ScTiCoZn [No. 216]
functional: r²SCAN
E_f: -0.27 eV/atom

orthorhombic indium monosulfide [No. 58]
functional: r2SCAN+rVV10
E_f: -0.71 eV/atom
experimental value: formation enthalpy -32 kcal/mol (298 K)

CrMoF6 [P312], temperature: 300
functional: Boltzmann equation in PET-OMat, on a structure that the potential relaxed and DFT didn't
average lattice thermal conductivity at 300 K from the Boltzmann transport equation with a machine-learned potential: 10.82 W/mK
κL along the highest-κL direction (BTE, MLIP, 300 K): 14.83 W/mK
Boltzmann-transport lattice thermal conductivity κl along the poorest-conducting direction at 300 K from a machine-learned force field: 8.81 W/mK
MLIP-based Boltzmann-transport lattice thermal conductivity anisotropy (highest/lowest direction) at 300 K: 1.68
orientation-averaged phonon thermal conductivity at 300 K excluding phonon-isotope scattering (BTE with MLIP force constants): 10.94 W/mK
mean frequency-normalised phonon linewidth at 300 K from MLIP-based Boltzmann transport: 1.55 %

TaNb2HO3(102) [No. 123]
functional: r²SCAN
γ_surf: 1.78 J/m²

LaNiC [P42/mmc]
functional: a learned potential, on a structure that the potential relaxed and DFT didn't
MLIP-relaxed volume (no DFT relaxation): 17.32 Å3/atom
MLIP formation energy (MLIP-relaxed structure, no DFT relaxation): -0.277 eV/atom
MLIP energy above competing phases (MLIP-relaxed structure, no DFT relaxation): 47 meV per atom

ordered CdSe0.25S0.75 [No. 121]
functional: HSE06
computed Eg^dir: 1.93 eV
computed band gap with SOC: 1.87 eV

Ca7Si2Bi2 [No. 166], temperature: 900, bands: hse06, carriers: holes, doping: 19
functional: strained cells' stresses (r2SCAN)
longitudinal elastic constant cl (input to AMSET): 63 GPa

BeB6C [No. 12]
functional: r²SCAN
58.4 nm reflectivity calculated with time-dependent DFT: 39.5 %
30.4 nm reflectivity calculated with time-dependent DFT: 1.22 %
1/α at 58.4 nm (TDDFT): 6.9 nm
1/α at 30.4 nm (TDDFT): 51.2 nm

tetragonal praseodymium orthovanadate [No. 141]
functional: r2SCAN+U
E_f: -3.16 eV/atom

ordered Mg0.2Zn0.8O [No. 87]
functional: r²SCAN
E_f: -1.82 eV/atom

EuTa2S4 [No. 25], temperature: 300
functional: Boltzmann equation in PET-OMat, on a structure that the potential relaxed and DFT didn't
relative weight of the Wigner coherence term in κ_lat at 300 K (BTE with an ML interatomic potential): 0.36 %
MLIP-BTE ratio of four-phonon to total scattering for heat-conducting modes at T = 300 K: 10.3 %
phonon MFP at 50% of cumulative κL at 300 K from the Boltzmann transport equation with an MLIP: 58.2 nm
a-axis lattice thermal conductivity at 300 K (BTE, machine-learned potential): 18.02 W/mK
lattice contribution to the thermal conductivity along b at 300 K (Boltzmann transport, ML interatomic potential): 5.45 W/mK
κL along c at 300 K (MLIP-BTE): 9.81 W/mK

Ti3InO [Cmcm]
functional: r²SCAN
average volume per atom: 14.9 Å3/atom

Ga2GeSe [No. 122]
functional: r2SCAN+rVV10
crystal density: 5.15 g cm⁻³
decomposition energy (negative if stable): -1 meV per atom
cohesive energy: 3.55 eV/atom

LaPt [Cmcm]
functional: r2SCAN, for the best-conducting or the mean polarisation
remark: above a zero of ε1 at 1.60 eV that is too damped to count
lowest plasmon energy ħω_p (highest-conductivity or averaged polarization): 11.22 eV

LiY3S4(100) [No. 221]
functional: r²SCAN
γ_surf: 0.65 J/m²

CuAl4BSe8(210) [No. 216]
functional: r²SCAN
remark: perhaps lowered by a distortion
γ_surf: 0.29 J/m²

K2SnSi3As6 [C2/c]
functional: r²SCAN
G: 17 GPa
tensile modulus: 45 GPa

pyrochlore yttrium dititanate [No. 227]
functional: r2SCAN, of the electrons alone, at long wavelengths
n_max − n_min: 0.000
refr. index: 2.319
experimental value: refractive index 2.34 (quoted bulk value)

TiTa3Te3I5 [No. 160]
functional: r2SCAN+rVV10
crystal density: 7.66 g cm⁻³
cohesive energy: 4.28 eV/atom

B2 ScIr [Pm-3m]
functional: PBEsol
minimum plasma energy ħω_p over all directions: 3.76 eV
highest Drude plasma frequency along any direction: 3.76 eV
intraband plasma frequency for a-axis polarisation: 3.76 eV
intraband plasma frequency for b-axis polarisation: 3.76 eV
plasma frequency for light polarized along c: 3.76 eV
root-mean-square Fermi speed ⟨v_F²⟩^(1/2): 6.50 10⁵ m/s

Pt4ZnSi3 [Pm]
functional: r²SCAN
G: 69 GPa
tensile modulus: 184 GPa

In3AlGeSiAs4 [No. 8]
functional: r2SCAN+rVV10
bulk elastic modulus: 66 GPa

Fe7Ni3 [No. 12]
functional: r²SCAN
width of the spectral range with hyperbolic behavior: 0.00 eV
CIELAB chroma: 3
L*: 80
CIELAB red–green component: 0.00
CIE b*: 3
smallest eigenvalue of the plasma frequency tensor: 6.13 eV

Sr3Sn4S5 [No. 166]
functional: r2SCAN+rVV10
bulk elastic modulus: 46 GPa